First-principles data

compound & space group & system & method & remark & result & lab value \\
\hline
NiMn2TiO6 & R3 & - & DFT-PBEsol & - & lowest optical phonon at the zone centre (negative if imaginary) 161.4 cm⁻¹ & - \\
Co$_{3}$NP & Cmcm & - & MACE-MPA-0 (machine-learned potential) & - & lowest optical phonon at the zone centre (negative if imaginary) 18.40 cm⁻¹ & - \\
Ni2GeO4 & Fd-3m & - & DFT (LDA) & - & energy of formation -1.32 eV/atom & - \\
MoTaCN & P3m1 & P3m1 order with 12% unlike pairs & DFT-r2SCAN & - & lattice constant a 2.932 Å; lattice constant c 11.50 Å; density 11.75 g/cm³; mean distance to the nearest neighbour 2.197 Å & - \\
copper(I) phosphide & Pm$\bar{3}$m & - & TASK & - & mean electron mass 0.27 m_e & - \\
MoZrS$_{2}$Te$_{2}$ & P$\bar{6}$m2 & - & DFT-HSE06 & doubtful: it includes the strain energy of another functional's geometry & energy of formation -0.69 eV/atom & - \\
C$_{6}$H$_{10}$O$_{6}$ & C2 & at 6 GPa & r2SCAN+D3(BJ) & - & hole mass (harmonic mean over directions) 1.861 m_e & - \\
TiGeO$_{4}$ & I$\bar{4}$m2 & - & CHGNet 0.3.0 (machine-learned potential) & - & volume 11.4 Å³/atom & - \\
SnAu$_{2}$Ba$_{2}$ & C2/c & - & r2SCAN+rVV10 & doubtful: it includes the strain energy of another functional's geometry & energy of formation -0.79 eV/atom & - \\
C12H8AgN5Te3 & C2 & - & HSE06+D3(BJ) & - & mean electron mass 2.11 m_e & - \\
SnGe$_{2}$SeTe$_{2}$ & Cm & - & DFT-r2SCAN & - & shortest distance from Ge to its first shell of neighbours 2.628 Å; longest distance from Ge to its first shell of neighbours 3.544 Å & - \\
zinc tin arsenide & Pmm2 & - & PET-OMAD-S (machine-learned potential) & - & volume 25.0 Å³/atom & ZnSnAs2 (I-42d): volume 25.04 Å³/atom (diffraction) \\
FeCo3Pd3 & Imm2 & at 8 GPa & DFT-r2SCAN & doubtful: the cell's symmetry or starting geometry may have kept it from a lower structure & volume 12.5 Å³/atom & - \\
AlMgAsSe & R3m & - & BEEF-vdW & - & volume 25.3 Å³/atom & - \\
Al$_{2}$Ag$_{3}$Ta & P6$_{3}$/mmc & on the lattice of TaCu3Al2 & DFT-r2SCAN & - & density of states within about 0.4 eV of the Fermi level 0.377 states/eV per atom & - \\
magnesium telluride & P4$_{2}$/mnm & -1% uniaxial strain along [100] & DFT-HSE06 & - & lattice constant c 4.628 Å; density 3.594 g/cm³; mean distance to the nearest neighbour 2.779 Å; shortest distance from Mg to its first shell of neighbours 2.779 Å; longest distance from Mg to its first shell of neighbours 2.815 Å; mean transverse strain 0.403 % & unstrained MgTe (wurtzite, P63mc): density 3.86 g/cm³ (calculated (X-ray) density) \\
Ag4Al3GaTe8 & Cm & - & TASK & - & theoretical band gap 0.30 eV & - \\
PtMgLiSb & F$\bar{4}$3m & - & DFT-PBEsol & - & Poisson's ratio (Hill average) 0.337; longitudinal speed of sound in a polycrystal 4.031 km/s; transverse speed of sound in a polycrystal 2.000 km/s; elastic Debye temperature 260.7 K & - \\
In2O3 & C2/m & - & DFT-r2SCAN & - & shortest distance from O to its first shell of neighbours 2.085 Å; longest distance from O to its first shell of neighbours 2.395 Å & - \\
Pd$_{2}$Co$_{3}$ & P$\bar{3}$m1 & - & DFT-PBEsol & - & energy of formation 0.09 eV/atom & - \\
CuNiSrSi & P6$_{3}$mc & - & MACE-MPA-0 (machine-learned potential) & - & lowest optical phonon at the zone centre (negative if imaginary) 42.47 cm⁻¹ & - \\
RhFeBaO$_{6}$ & P312 & - & DFT-HSE06 & doubtful & largest spin moment on one atom 2.732 μB & - \\
KTlPb2Br6 & R3 & - & SCAN & doubtful: it includes the strain energy of another functional's geometry & energy of formation -1.28 eV/atom & - \\
V3Te4 & R-3 & - & DFT-PBEsol & - & density 6.826 g/cm³; mean distance to the nearest neighbour 2.628 Å; lattice constant a 9.858 Å; lattice constant c 11.50 Å; mean distance from the V site to its 9 nearest neighbours 2.702 Å & - \\